| crystal | space group | case | method | V/N [Å³ per atom] | expt. |
|---|---|---|---|---|---|
| BeHg₃S₄ | I-42m, No. 121 | - | r²SCAN+D3(BJ)-ATM | 22.2 | - |
| IrAsTe | Pmn21 | -1% biaxial strain in the (100) plane | optB86b-vdW | 20.6 | - |
| ordered In₀.₂Ga₀.₈As₀.₄Sb₀.₆ | R3m, No. 160 | - | HSE06 | 27.6 | - |
| ScZrSnN | P-6m2, No. 187 | - | rSCAN | 17.0 | - |
| TiSnTaSe₆ | P3m1, No. 156 | (10-10) in-plane biaxial strain of -1% | r²SCAN+D3(BJ) | 23.0 | - |
| ordered In₀.₄Ga₀.₆P₀.₆As₀.₄ | R3m, No. 160 | (11-20) in-plane biaxial strain of +1.5% | r²SCAN | 23.9 | - |
| BaZn₂Ni | R3m, No. 160 | - | HSE06 | 23.2 | - |
| Sc₂Au₂ZnCu | I4/mmm, No. 139 | - | r²SCAN | 17.0 | - |
| ordered CsCuClI₀.₅Br₀.₅ | Amm2, No. 38 | +4.5% [001] uniaxial strain | HSE06 | 33.7 | - |
| Cd5HgTe6 | P3m1 | - | GGA-PBEsol | 34.2 | - |
| Rb₂PdS₂ | Immm, No. 71 | - | GGA-PBEsol | 25.6 | - |
| K₂CaCd₂Te₄ | C2/m, No. 12 | - | LDA | 31.9 | - |
| MgZn5O6 | P31m | - | GGA-PBEsol | 11.9 | - |
| aluminum niobate | F-43m, No. 216 | - | PET-OMAD-S (machine-learned potential) | 23.7 | - |
| Ta₃In | Pm-3n, No. 223 | - | r²SCAN | 18.6 | - |
| CsAcSSe | R3m | - | AM05 | 36.4 | - |
| Ca4Cu3AuGa2 | Cm | +2% biaxial strain in the (001) plane | HSE06 | 22.6 | - |
| Y₃Al₄Ge₂ | P-62m, No. 189 | - | LDA | 19.2 | - |
| In3AlP4 | R3m | - | r²SCAN+SOC | 24.4 | - |
| TaCr₇ | I4/mmm, No. 139 | - | r²SCAN | 12.2 | - |
| MgCd₂WO₆ | R3, No. 146 | - | r²SCAN | 11.6 | - |
| LaRhBN | P4/nmm, No. 129 | - | MACE-MPA-0 (machine-learned potential) | 14.0 | - |
| ε-tantalum nitride | P-62m, No. 189 | - | PET-MAD-S 1.6 (machine-learned potential) | 11.5 | volume 11.34 Å³/atom (diffraction) |
| Zn4STe3 | Pmm2 | - | GGA-PBEsol | 25.5 | - |